Simulation summary

trigonal InGa₅NAs₅ (P3m1) | DFT (PBE) | volume per atom 22.8 A^3/atom
cubic Ac₂ZnPb (Fm-3m) | PET-OMat-S (machine-learned potential) | enthalpy of formation -0.36 eV atom⁻¹
LiVSe2 (R-3m), at 4 GPa | DFT (PBE) | electronic density of states at the Fermi level N(EF) 1.320 states/eV per atom | Fermi velocity averaged over the Fermi surface 0.893 10⁵ m/s | spin polarization around the Fermi energy 99.96 % | maximum local spin moment 1.776 Bohr magnetons
trigonal HfSi₃C₄ (P3m1) | HSEsol | calculated direct band gap 1.591 eV
2H-GaSb, started as Cmc21 | RPBE | structural energy difference relative to the Pm-3m form -341.6 meV atom⁻¹
CdZrO2Br2 (P4mm), at 2 GPa | PBE+D3(BJ) (remark: doubtful) | hole eff. mass (directional harmonic avg.) 1.544 m0
monoclinic Nb₂S₅ (P2/m), at 4 GPa | SCAN | DOS within ~0.2 eV of EF 0.509 states/eV per atom
monoclinic Zn₄SSe₃ (Pm) | MACE-MPA-0+D3(BJ) (machine-learned potential) | volume per atom 22.0 A^3/atom
orthorhombic ZrTaSi₂ (Pmm2) | PET-MAD-S 1.6 (machine-learned potential) (remark: doubtful: it relaxed to a cell whose proportions differ from the given one's by over 8%; without LO-TO splitting) | highest optical phonon frequency at Γ 397 cm^-1
Ta2O5 (Pmm2), +1% uniaxial strain along [001] | DFT (r2SCAN) | hole eff. mass (directional harmonic avg.) 1.829 m0 | energy difference ΔE with respect to the unstrained lattice 1.205 meV atom⁻¹ | uniaxial tensile stress (negative in compression) 3.226 GPa
tetragonal SrMnCoAs₂ (I-4m2), +1.6% biaxial strain in the (001) plane | RPBE | DOS within ~0.2 eV of EF 0.560 states/eV per atom
GeScSbTe₄, nanosheet | hybrid DFT (HSE06) (remark: doubtful: the step to a band edge, which was taken from another method's bands, may not hold here) | conduction band minimum below the vacuum level 3.19 eV
tetragonal NaBiHf₂O₆ (P4/mmm) | DFT (PBEsol) | volume per atom 13.6 A^3/atom
rhombohedral GaAlN₂ (R3m) | DFT (PBE) | calculated band-gap energy 2.87 eV
tetragonal LaYSc₂O₆ (P4/mmm) | DFT (r2SCAN) | hole eff. mass (directional harmonic avg.) 0.728 m0
wurtzite AlP (P63mc), on the lattice of GaP | GLLB-SC | calculated band-gap energy 3.33 eV [lab value: unstrained AlP (F-43m): band gap 2.45 eV (300 K, indirect absorption edge)]
orthorhombic ZnCdSeTe (Pmm2), +2% uniaxial strain along [010], other dimensions held | Stillinger-Weber (force field) | energy difference ΔE with respect to the unstrained lattice 2.985 meV atom⁻¹ | uniaxial tensile stress (negative in compression) 1.712 GPa
monoclinic HfPtSe₄ (P2/m) | MACE-MPA-0+D3(BJ) (machine-learned potential) | bulk modulus B0 42 GPa
orthorhombic ZrSi₂O₆ (C222), at 3 GPa | HSE06@PBE | calculated direct band gap 7.072 eV
In6P3As2Sb (P3m1), -1.5% biaxial strain in the (0001) plane | MACE-MPA-0+D3(BJ) (machine-learned potential) | volume per atom 27.6 A^3/atom
tetragonal CuS (P4₂/mmc) | DFT (r2SCAN) | volume per atom 17.8 A^3/atom [lab value: CuS (P63/mmc): volume 17.04 Å³/atom (diffraction)]
trigonal Zn₂Cd₂HgSe₅ (P3m1) | PET-MAD-S 1.6 (machine-learned potential) (remark: without LO-TO splitting) | highest optical phonon frequency at Γ 230 cm^-1
WIrO6 (P4/mmm), -1.2% uniaxial strain along [001] | DFT (r2SCAN) | mean transverse normal strain 0.106 %
rhombohedral Zn₂HfSnO₆ (R3) | DFT (PBEsol) (remark: doubtful: it includes the strain energy of another functional's geometry) | enthalpy of formation -2.17 eV atom⁻¹